Computed values

Zr3AlSe in Cmcm by PBEsol -> atomic volume 20.9 Å³/atom
La7YHf6 in Amm2 by PBEsol -> atomic volume 27.6 Å³/atom
CsRbCd₂OSe₂ in P1̄ by HSE06 -> atomic volume 29.1 Å³/atom
barite-type TlO₄Cl by r2SCAN -> atomic volume 16.7 Å³/atom [experimental value: volume = 17.02 Å³/atom (diffraction)]
CoPdSb₂ in P3̄m1 by r2SCAN -> atomic volume 18.4 Å³/atom
TiRe₂S₃Se₃ in Cm by LDA -> atomic volume 18.1 Å³/atom
CdHgS₂ in R3m by PBEsol -> atomic volume 25.2 Å³/atom
RuIn3 in P42/mnm by PBEsol -> atomic volume 22.0 Å³/atom
Ni₃C in P6₃22 by r2SCAN -> atomic volume 9.6 Å³/atom
Mn₂Cu₂N in P4/mmm by PET-OMat-S (machine-learned potential) -> atomic volume 11.8 Å³/atom
Cu₆InSn in P6̄m2 by r2SCAN -> atomic volume 14.0 Å³/atom
KSeO₄F in P1̄ by PBEsol -> atomic volume 16.2 Å³/atom